Calculated properties

* D019 Co$_{3}$Mo: PET-OMat-S (machine-learned potential) volume 11 Å³/atom; vs measured: volume 11.69 Å³/atom (diffraction)
* AlInO$_{3}$ (space group R32, No. 155): DFT (PBEsol) formation energy -2.3 eV/atom
* BaF$_{4}$Hg (space group R$\bar{3}$m, No. 166): hybrid DFT (HSE06) computed smallest direct gap 4.399 eV
* Al3As2Sb (space group I-4m2), -0.75% uniaxial strain along [001]: HSE06@PBE computed smallest direct gap 1.898 eV
* MoSSe (space group P$\bar{6}$m2, No. 187), +3.6% (0001) biaxial strain: GFN1-xTB (tight binding) (remark: doubtful: it relaxed to a cell whose proportions differ from the given one's by over 8%) volume 20 Å³/atom
* cubic perovskite CsCaF3 (space group Pm-3m): r2SCAN+D3(BJ) (remark: doubtful) hole mass (harmonic mean over directions) 3.561 m_e
* ordered Mg$_{0.5}$Zn$_{0.5}$S$_{0.5}$Se$_{0.5}$ (space group P3m1, No. 156), +2.4% biaxial strain parallel to (0001), zero out-of-plane strain: GLLB-SC computed band gap 3.2 eV
* Al$_{6}$As$_{3}$P$_{2}$Sb (space group P3m1, No. 156): PET-OMat-S (machine-learned potential) (remark: without LO-TO splitting) highest zone-center phonon frequency 322 cm-1
* ordered InSe$_{0.5}$S$_{0.5}$ (space group Pm, No. 6), Pm ordering, 50% unlike pairs: PET-MAD-S 1.6+D3(BJ) (machine-learned potential) volume 28 Å³/atom
* TiV (space group I4$_{1}$/amd, No. 141), same cell size and shape as TiNb: DFT (PBE) density of states within about 0.2 eV of the Fermi level 1.994 states/eV per atom, spin polarisation near the Fermi level -20.55 %, largest spin moment on one atom 1.040 μB
* HfSnSe4 (space group P2/m): r2SCAN+rVV10 (remark: doubtful: it includes the strain energy of another functional's geometry) formation energy -0.9 eV/atom
* NbN (space group P63mc), at 9 GPa: DFT (r2SCAN) density of states within about 0.2 eV of the Fermi level 0.242 states/eV per atom, mean Fermi velocity 3.264 10⁵ m/s
* Cr$_{2}$O$_{6}$RbY (space group P4/mmm, No. 123): DFT (PBE) formation energy -2.2 eV/atom
* ZrSiO4 (space group P2): DFT (r2SCAN) mean distance from the Zr site to its 4 nearest neighbours 1.982 Å
* graphite (C) (space group P6$_{3}$/mmc, No. 194): rVV10 (remark: without LO-TO splitting) highest zone-center phonon frequency 1553 cm-1; vs measured: highest zone-centre phonon 1587 cm⁻¹ (graphite, single crystal, E1u mode, infrared-active)
* cubic TeZn, +2.4% (001) biaxial strain: hybrid DFT (HSE06) computed smallest direct gap 1.496 eV; vs measured: unstrained TeZn (cubic, F-43m): band gap 2.26 eV (300 K)
* BiGa$_{3}$LiTl$_{3}$ (space group P4mm, No. 99): DFT (PBEsol) computed band gap 0.0 eV
* FeSeTe (space group Pmn2$_{1}$, No. 31): DFT-LDA (remark: doubtful: the gap is so narrow that the bands may be crossed or inverted) computed band gap 0.1 eV
* HfSi$_{2}$ (space group I4/mmm, No. 139): DFT (r2SCAN) lowest optical phonon at the zone centre (negative if imaginary) 169.7 cm⁻¹
* AlB2Sb3 (space group P3m1): rVV10 formation energy 0.5 eV/atom
* open-framework Si (Si24): DFT (PBE) volume 22 Å³/atom; vs measured: Si (Fd-3m): volume 20.02 Å³/atom (298 K, diffraction)
* MoO$_{6}$Ta$_{3}$ (space group R3, No. 146): PET-OMAD-S (machine-learned potential) volume 11 Å³/atom
* N$_{3}$Sc$_{2}$Y (space group Immm, No. 71): MACE-MPA-0 (machine-learned potential) shear modulus (Hill average) 144.2 GPa, Young's modulus (Hill average) 344.6 GPa
* C$_{8}$Si$_{7}$Ti (space group P3m1, No. 156), -3% (0001) biaxial strain: GFN1-xTB (tight binding) energy relative to the unstrained cell 30.87 meV/atom, mean in-plane stress, positive in tension -15.19 GPa